Calculated properties

crystal & space group & case & method & remark & result & expt. \\
\hline
ordered Ta$_{0.5}$Nb$_{0.5}$MoC & P3m1, No. 156 & $\mathrm{V_{C}}^{×}$ (next to 3 Mo and 3 Ta), 24-atom supercell & PBEsol & - & density of states within about 0.4 eV of the Fermi level 0.545 states/eV per atom & - \\
Ta2CoAl3 & R-3m & neutral Al-on-Ta antisite, 24-atom cell, from the pure elements & AM05 & doubtful: it includes the strain energy of another functional's geometry & formation energy 1.0 eV & - \\
SnSi$_3$C & Cm, No. 8 & $\mathrm{V_{Sn}}^{×}$ (4-fold site), 30-atom supercell & PBEsol & - & density of states within about 0.4 eV of the Fermi level 0.216 states/eV per atom & - \\
AlGa$_5$InSb$_7$ & Cm, No. 8 & $\mathrm{V_{Ga}}^{×}$ (site 5 of 5), 42-atom supercell & r2SCAN & doubtful & net spin moment of the cell 0.947 μB & - \\
NiRu$_3$ & P-6m2, No. 187 & (11-20) surface plane, slab thickness = 5.3 Å & EV93 & - & net magnetic moment 0.3 μB/atom & - \\
NbTl$_2$CsTe$_2$Se$_2$ & Fmm2, No. 42 & - & r2SCAN & - & volume 37 Å³/atom & - \\
NiNbSi$_2$ & P4/nmm, No. 129 & - & MACE-MPA-0 (machine-learned potential) & - & formation energy -0.6 eV/atom & - \\
Zn$_3$Cd$_4$S$_6$Se & R3m, No. 160 & $\mathrm{Cd_{i}}^{×}$, vs. pure elements, 42 atoms/cell & optPBE-vdW & doubtful: it includes the strain energy of another functional's geometry & formation energy 2.4 eV & - \\
AlCo$_2$Ge & P4/mmm, No. 123 & $\mathrm{In_{Ge}}$, 1 in every 8 substituted & r²SCAN+rVV10 & doubtful: it includes the strain energy of another functional's geometry & substitution energy -1.0 eV & - \\
TiSnPtS6 & Cm & neutral S vacancy (next to 2 Pt and 1 Ti), 27-atom cell, from the pure elements & rVV10 & - & formation energy 1.7 eV & - \\
Al$_2$Au$_2$MgBa & P-3m1, No. 164 & (11-20) surface plane, slab thickness = 6.7 Å & mBEEF & doubtful: it includes the strain energy of another functional's geometry & surface energy 0.9 J/m2 & - \\
Hf2CrIr & P4/mmm & - & PBEsol & - & bulk modulus 184 GPa & - \\
MnK$_2$GeF$_6$ & R-3, No. 148 & $\mathrm{Al_{Ge}}$, 1 in every 4 substituted & PBEsol & - & substitution energy -2.6 eV & - \\
stannite SnHgCu$_2$Te$_4$ & - & - & r2SCAN & - & lattice constant a 6.258 Å; lattice constant c 12.37 Å & a = 6.19 Å \\
Sr4RuFeO8 & Cmmm & neutral O vacancy (next to 1 Fe), 28-atom cell & r2SCAN & - & largest shift of a host atom 0.239 Å & - \\
SnNi$_2$Y$_2$ & - & (010) slab, roughly 11 angstroms thick & rMS-RPBEl & - & density of states within about 0.2 eV of the Fermi level 0.703 states/eV per atom & - \\
VBa$_2$PO$_7$ & Cm, No. 8 & $\mathrm{O_{i}}^{×}$, vs. pure elements, 33 atoms/cell & r2SCAN & - & formation energy 0.6 eV & - \\
ThZrTiO6 & Cm & - & HSE06 & - & calculated widest gap near the Fermi level 5.021 eV; calculated gap between filled and empty levels 5.021 eV & - \\
Fe4CoSi & P4/mmm & - & r2SCAN & - & density of states within about 0.2 eV of the Fermi level 0.527 states/eV per atom; spin polarisation near the Fermi level -37.19 %; largest spin moment on one atom 2.982 μB & - \\
Ni$_5$Ir$_4$ & I4/mmm, No. 139 & (110) surface plane, slab thickness = 11.0 Å & PET-OMat-S (machine-learned potential) & - & surface energy 2.5 J/m2 & - \\
WV$_4$ & R-3m, No. 166 & - & LDA (VWN) & - & calculated band gap 0.0 eV & - \\
ZnAgNiLa$_2$ & P2$_1$/m, No. 11 & (001) surface plane, slab thickness = 13.8 Å & r²SCAN+rVV10 & - & work function 3.0 eV & - \\
ordered Mg$_{0.25}$Cd$_{0.25}$Zn$_{0.5}$O & P-42m, No. 111 & $\mathrm{Zn_{Mg}}^{×}$, vs. pure elements, 32 atoms/cell & HSE06 & doubtful: it includes the strain energy of another functional's geometry & formation energy 2.4 eV & - \\
Nb2GaC MAX phase & P63/mmc & - & HSEsol & - & density of states within about 0.4 eV of the Fermi level 0.308 states/eV per atom & - \\